1. Ni9Co2O12 in #12: r²SCAN+U bulk modulus 195 GPa
2. ZrTaRu2 in Fm-3m: r²SCAN+rVV10 bulk modulus 227 GPa
3. CuCo2O3(OH) in #31: r²SCAN+U bulk modulus 168 GPa
4. RbTa2N3 in #164: DFT (r2SCAN) bulk modulus 170 GPa
5. V2Al5Ge in P4/mmm: DFT (r2SCAN) bulk modulus 124 GPa
6. Ba3GeO in Im-3: r²SCAN+rVV10 bulk modulus 43 GPa
7. BaMg2Ga2N4 in #83: r²SCAN+rVV10 bulk modulus 131 GPa
8. ZnGeWO6 in P312: DFT (r2SCAN) bulk modulus 156 GPa
9. Cr2IrPt in #63: DFT (r2SCAN) bulk modulus 208 GPa
10. V2O5 in #9: DFT (r2SCAN) bulk modulus 33 GPa; vs expt.: V2O5 (Pmmn): bulk modulus 50 GPa
11. Zn2SnSiN4 in #7: DFT (r2SCAN) bulk modulus 178 GPa
12. La6UO12 in #148: DFT (r2SCAN) bulk modulus 127 GPa
13. CdAl2SnAs4 in #82: r²SCAN+rVV10 bulk modulus 68 GPa
14. Ca2BiI in #227: r²SCAN+rVV10 bulk modulus 28 GPa
15. Ruddlesden–Popper Sr3Fe2O5F2: r²SCAN+U bulk modulus 118 GPa
16. Mg2CdTeSe2 in #44: r²SCAN+rVV10 bulk modulus 47 GPa
17. PrNiIn2 in Cmcm: DFT (r2SCAN) bulk modulus 79 GPa
18. KLiGdF5 in #14: DFT (r2SCAN) bulk modulus 53 GPa
19. Nb2GeC MAX phase in P63/mmc: DFT (r2SCAN) bulk modulus 206 GPa
20. Be4ON2 in #227: r²SCAN+rVV10 bulk modulus 209 GPa
21. Lu6Y4Te15 in #12: r²SCAN+D4 bulk modulus 27 GPa
22. RbMnZnAs2 in #62: DFT (r2SCAN) bulk modulus 46 GPa
23. NdBN2 in R-3c: DFT (r2SCAN) bulk modulus 157 GPa
24. SrCd2Sb2 in #164: r²SCAN+rVV10 bulk modulus 45 GPa
25. theta-CuAl2 in #140: DFT (r2SCAN) bulk modulus 114 GPa; vs expt.: bulk modulus 113.4 GPa (4.2 K, ultrasonic pulse-echo)
26. ordered In0.5Al0.5S in #15: r²SCAN+rVV10 bulk modulus 26 GPa
27. Zr2TiN3 in #139: DFT (r2SCAN) bulk modulus 262 GPa
28. half-Heusler TiIrAs in #216: DFT (r2SCAN) bulk modulus 185 GPa
29. Ti5Si3O in #193: DFT (r2SCAN) bulk modulus 173 GPa
30. CsAlWSi2N5 in #143: r²SCAN+rVV10 bulk modulus 44 GPa
31. SrNb2Se4 in #60: r²SCAN+rVV10 bulk modulus 69 GPa
32. Ni13RuO14 in #148: r²SCAN+U bulk modulus 214 GPa